trigonal Cd₂MgTe₃(112̄0) slab [P3m1], 9.3 Å thick film
functional: DFT (PBE)
conduction band minimum below the vacuum level: 3.81 eV

monoclinic GeO₄Si(001) slab [P2₁/c], 9.4 Å thick film
functional: HSE06 hybrid DFT
conduction band minimum below the vacuum level: 4.12 eV

beta-Ge3N4 [P63/m], (0001) surface, 4.6 Å film
functional: r2SCAN meta-GGA
conduction band minimum below the vacuum level: 5.57 eV

θ-Al₂O₃(001) slab [C2/m], 5.5 Å thick film
functional: PBEsol+D3
conduction band minimum below the vacuum level: 3.82 eV
measured: Al2O3 (phase not stated): electron affinity = 1.92 eV

wurtzite SZn(101̄0) slab, 6.6 Å thick film
functional: optB86b-vdW
conduction band minimum below the vacuum level: 3.75 eV
measured: SZn (zincblende, F-43m): electron affinity = 3.9 eV

gamma-AlH₃(001) slab, 8.6 Å thick film
functional: HSE06@PBE
conduction band minimum below the vacuum level: 3.13 eV

tetragonal B₂Te₅(100) slab [I4/m], 11.5 Å thick film
functional: revPBE
conduction band minimum below the vacuum level: 4.31 eV

Al₂Ga₃Sb₅, thin film exposing the (112̄0) face, approximately 9 Å thick, {110} in cubic notation
functional: HSE06@PBE
conduction band minimum below the vacuum level: 3.72 eV

LiAlS2 [R3m], (11-20) surface, 5.6 Å film
functional: DFT (PBEsol)
conduction band minimum below the vacuum level: 4.18 eV

I₂Mg, nanosheet
functional: DFT-LDA
conduction band minimum below the vacuum level: 2.97 eV

monoclinic AlAs₂Ga₂P(010) slab [Cm], 5.9 Å thick film
functional: PBEsol+D3(BJ)
conduction band minimum below the vacuum level: 4.97 eV

InGaNAs [R3m], (11-20) surface, 3.6 Å film
functional: DFT (PBEsol)
conduction band minimum below the vacuum level: 3.95 eV

monoclinic C₂GeSi₂Sn(010) slab [Cm], 3.4 Å thick film
functional: DFT (PBE)
conduction band minimum below the vacuum level: 3.62 eV

hexagonal S₂ScTl(112̄0) slab [P6₃/mmc], 9.5 Å thick film
functional: DFT (PBE)
conduction band minimum below the vacuum level: 2.80 eV

rock-salt CaSe(110) slab [Fm3̄m], 8.4 Å thick film
functional: HSE06 hybrid DFT
conduction band minimum below the vacuum level: 2.18 eV
measured: CaSe (Fm-3m): electron affinity = 2.32 eV (temperature dependence of conductivity and thermionic emission)

Pb₃SSe₂SnTe, nanosheet
functional: WC
remark: doubtful
conduction band minimum below the vacuum level: 3.29 eV